HfCl2 in Pnma
functional: HSE06
calculated bandgap energy: 1.31 eV

K2NaP in P63/mmc
functional: GW (G0W0@r²SCAN)
calculated bandgap energy: 1.32 eV

GeI2 in R-3m
functional: r²SCAN+rVV10
calculated bandgap energy: 2.19 eV
measured: GeI2 (P-3m1): band gap 2.59 eV (optical measurement)

MoO(OH) in R3m
functional: r²SCAN+U
calculated bandgap energy: 3.78 eV

trigonal YOF
functional: HSE06+D3
calculated bandgap energy: 6.69 eV
measured: band gap 7.2 eV (powder)

imiterite (Ag2HgS2) in P21/c
functional: HSE06
calculated bandgap energy: 1.45 eV

MgTaO2N in Cc
functional: HSE06
calculated bandgap energy: 4.16 eV

PbHf(BO3)2 in R-3
functional: HSE06
calculated bandgap energy: 5.60 eV

La4ZrSnSb4 in I4/m
functional: r2SCAN
calculated bandgap energy: 0.00 eV

ZnSO4 in I-42m
functional: HSE06
calculated bandgap energy: 6.05 eV

Sr2BiTaO6 in R3
functional: HSE06
calculated bandgap energy: 4.13 eV

LuOCl in Pmmn
functional: optB86b-vdW
calculated bandgap energy: 5.00 eV

RbBaHfTaO6 in F-43m
functional: HSE06
calculated bandgap energy: 4.32 eV

CaFeMo2O8 in Immm
functional: r²SCAN+U
calculated bandgap energy: 2.08 eV

V6SeS11 in P31m
functional: HSE06
calculated bandgap energy: 0.27 eV

Ag2Ba3O4Br in P4/mmm
functional: r²SCAN+rVV10
calculated bandgap energy: 0.00 eV

CsAgMgI4 in I222
functional: r2SCAN
calculated bandgap energy: 3.75 eV

BaHfN2 in P4/nmm
functional: QSGW
calculated bandgap energy: 3.07 eV
measured: band gap 2.17 eV (polycrystal, optical absorption edge)

NaVTeO6 in P2_1
functional: HSE06
calculated bandgap energy: 3.06 eV

RbPbLuF6 in P-1, no spin
functional: PBE
calculated bandgap energy: 4.98 eV

KCuO2 in Cmcm
functional: HSE06
calculated bandgap energy: 2.97 eV

ZnCoF5 in C2/c, no spin
functional: r²SCAN+U
calculated bandgap energy: 2.56 eV

defect stannite ZnIn2Se4 in I-42m
functional: r2SCAN
calculated bandgap energy: 1.35 eV
measured: ZnIn2Se4 (I-42m): band gap 1.82 eV (film, 293 K, optical absorption)

LiMg2InS4 in Pmn2_1
functional: HSE06
calculated bandgap energy: 3.87 eV